crystal & symmetry & case & functional & remark & result & experiment \\
\hline
Bi$_4$S$_3$Se$_3$ & - & two-dimensional structure & PW91 & - & theoretical minimum direct energy gap 1.247 eV & - \\
IInTe & - & two-dimensional structure, +0.75% uniaxial strain along a shortest lattice vector & RPBE & - & valence band maximum below the vacuum level 6.02 eV & - \\
orthorhombic K$_2$NbO$_6$Ta & Amm2 & -1.5% biaxial strain in the (001) plane & PBEsol & - & mean atomic volume 12.5 Å³/atom & - \\
monoclinic Ge$_2$Pt$_3$RuSi$_2$ & Pm & - & PBEsol & - & theoretical E$_g$ 0.00 eV & - \\
trigonal CdI$_6$Pb$_2$ & P3m1 & - & rev-vdW-DF2 & - & mean atomic volume 40.4 Å³/atom & - \\
tetragonal BiNaS$_2$ & I4$_1$/amd & +2% biaxial strain in the (001) plane & PBEsol & - & mean atomic volume 23.7 Å³/atom & - \\
orthorhombic Co$_2$Ga$_5$La$_3$Sn$_4$ & Immm & - & PBE & - & theoretical k-mesh bandgap (can be wider than the actual bandgap, values under 0.1 eV given as 0) 0.00 eV & - \\
orthorhombic CO$_6$Si$_2$ & C222 & - & HSEsol & - & theoretical E$_g$ 7.71 eV & - \\
trigonal Ag$_2$Ga$_2$Se$_3$Te & P3m1 & - & PBE+D3(BJ) & doubtful & density of states within about 0.2 eV of the Fermi energy 0.215 states/eV per atom & - \\
OSn & - & two-dimensional structure & vdW-DF-cx & - & valence band maximum below the vacuum level 5.52 eV & - \\
zinc-blende BP & - & - & PBE & - & ν$_H$ 0.123; estimated Vickers hardness (empirical correlation) 24.54 GPa; aggregate compressional wave velocity V$_P$ 11.32 km s⁻¹; transverse wave speed c$_T$ in a polycrystalline solid 7.421 km s⁻¹; elastic-constant Debye temperature T$_D$ 1064 K & Poisson's ratio 0.19, Vickers hardness 3500 kgf/mm², or 34.32 GPa (microhardness), Debye temperature 975 K (adamantine, single crystal) \\
BaBrI & F-43m & at 4 GPa & optB88-vdW & - & isotropic shear modulus μ (Hill approximation) 7.32 GPa; isotropic Young's modulus in the Voigt–Reuss–Hill (VRH) scheme 20.74 GPa; second-order elastic constant C$_{11}$ 64.85 GPa; second-order elastic constant C$_{12}$ 29.51 GPa; second-order elastic constant C$_{44}$ 3.67 GPa & - \\
hexagonal LaMg$_4$Ni & P$\bar{6}$2m & - & PBE & - & magnetic moment per atom 0.00 μ_B/atom & - \\
Ga5P2As3 & Imm2 & -2% uniaxial strain along [010] & HSE06@PBE & - & theoretical minimum direct energy gap 1.779 eV & unstrained GaAs0.6P0.4 (alloy, F-43m): band gap 1.91 eV (300 K) \\
trigonal O$_2$Ti & P3$_2$21 & +1.6% biaxial strain in the (0001) plane & GFN1-xTB (tight binding) & - & mean atomic volume 17.2 Å³/atom & unstrained O2Ti (P42/mnm): volume 10.41 Å³/atom (diffraction) \\
AlBN2 & Pm & +2.4% biaxial strain in the (001) plane & GW (G₀W₀@PBE) & - & theoretical minimum direct energy gap 4.388 eV & - \\
orthorhombic C$_2$CaO$_6$Sr & Pmc2$_1$ & - & PBEsol & - & m$_h$* (harmonic average over directions) 3.857 m₀ & - \\
W2Mo2SSe7 & P3m1 & - & LDA & - & theoretical E$_g$ 0.58 eV & - \\
Pt$_2$Se$_5$Te$_3$Zr$_2$ & - & two-dimensional structure & PET-OMat-S (machine-learned potential) & - & formation energy -0.70 eV/atom & - \\
tetragonal O$_3$PbTi & P4mm & -3.6% biaxial strain in the (110) plane, other dimensions held & PBE & - & average nearest-neighbor distance ⟨d$_{NN}$⟩ 1.982 Å; d$_{min}$(Ti–first shell) 1.762 Å; maximum distance from Ti to its first-shell neighbors 1.762 Å & - \\
Sc2InAlN4 & R-3m & R-3m order with 40% unlike pairs & PET-MAD-S 1.6 (machine-learned potential) & - & mean atomic volume 10.9 Å³/atom & - \\
zinc-blende FeN & - & +2.4% biaxial strain in the (001) plane, other dimensions held & r2SCAN & - & density of states within about 0.2 eV of the Fermi energy 0.575 states/eV per atom; average v$_F$ 3.918 10⁵ m/s; strain-induced change in total energy 20.07 meV/atom; mean biaxial stress (tension positive) 13.80 GPa & - \\
stannite Cu$_2$S$_4$SnZn & - & +0.8% biaxial strain in the (001) plane & CHGNet 0.3.0 (machine-learned potential) & - & mean atomic volume 20.4 Å³/atom & unstrained Cu2S4SnZn (I-4): volume 20.02 Å³/atom (293 K, diffraction) \\
tetragonal KLaO$_6$Ti$_2$ & I$\bar{4}$2m & - & LDA & doubtful: it includes the strain energy of another functional's geometry & formation energy -3.39 eV/atom & - \\